Computed values

- Cu2HgSiSeS3 (Cm): r²SCAN highest phonon frequency at q = 0 for the cell used in the calculation 492.0 cm-1, E_mix (ref. Cu2HgSiS4 and Cu2HgSiSe4, both I-42m) 3.699 meV/atom
- ScNi4In (Cmmm): HSE density of states within about 0.2 eV of the Fermi energy 0.467 states/eV per atom
- CuHf3N4 (Pm-3m): GGA-PBEsol intrinsic resistivity at 300 K 13 micro-ohm cm
- TaSiP (P4/nmm): HSE03 minimum optical phonon frequency ω_min at the Γ point (imaginary modes negative) 101.8 cm-1
- K2CdSiSe4 (I-42m): GGA-PBEsol V/N 31 Å³ per atom
- Rb2LiSb (Cmcm): GGA-PBEsol V/N 38 Å³ per atom
- ScAuGe (F-43m): GGA-PBEsol highest phonon frequency at q = 0 for the cell used in the calculation 250.7 cm-1
- chalcopyrite GaAlAs2: optB88-vdW E_form -0.5 eV/atom
- MgGeSe3 (R-3): LDA V/N 22 Å³ per atom
- CsRbHCl (R3m), +1.6% biaxial strain in the (0001) plane: LC-ωPBE (remark: without LO-TO splitting) top zone-centre optical mode 541 cm-1
- YScZr (P3m1): GGA-PBEsol E_form 0.1 eV/atom
- Zn2STe (P3m1), +3% uniaxial strain along [0001], other dimensions held: HSE calculated band-gap energy 1.1 eV [measured: unstrained ZnS0.5Te0.5 (alloy): band gap 2.36 eV]
- Mg2HgZnSe4 (P3m1): DD-PBE0 calculated band-gap energy 1.6 eV
- CsLi2SbBr6 (R-3): r²SCAN+D3(BJ) minimum optical phonon frequency ω_min at the Γ point (imaginary modes negative) 32.33 cm-1, direction-averaged optical dielectric constant 3.205, static refractive index n(0) averaged over directions 1.790, birefringence Δn (ne − no) -0.205
- wurtzite gallium nitride (P6_3mc): r²SCAN single-crystal elastic constant C33 399.8 GPa, single-crystal elastic constant C44 97.07 GPa, Poisson's ratio (Voigt–Reuss–Hill average) 0.257, theoretical Vickers hardness (Hv, empirical model) 16.96 GPa, longitudinal sound velocity vl (polycrystalline) 7.518 km s⁻¹, transverse sound velocity vt of the polycrystalline aggregate 4.298 km s⁻¹ [measured: C33 390 GPa (wurtzite, 298 K), C44 101 GPa (wurtzite), Poisson's ratio 0.23 (biaxial strain, survey of literature data, x-ray lattice strain), nanoindentation hardness 15.5 GPa (wurtzite, 300 K), longitudinal speed of sound 8 km/s (wurtzite), transverse speed of sound 4.444 km/s (single crystal, average of measured single-crystal elastic constants)]
- NbWVC3 (Amm2): PET-MAD-S 1.6 (machine-learned potential) (remark: without LO-TO splitting) top zone-centre optical mode 605 cm-1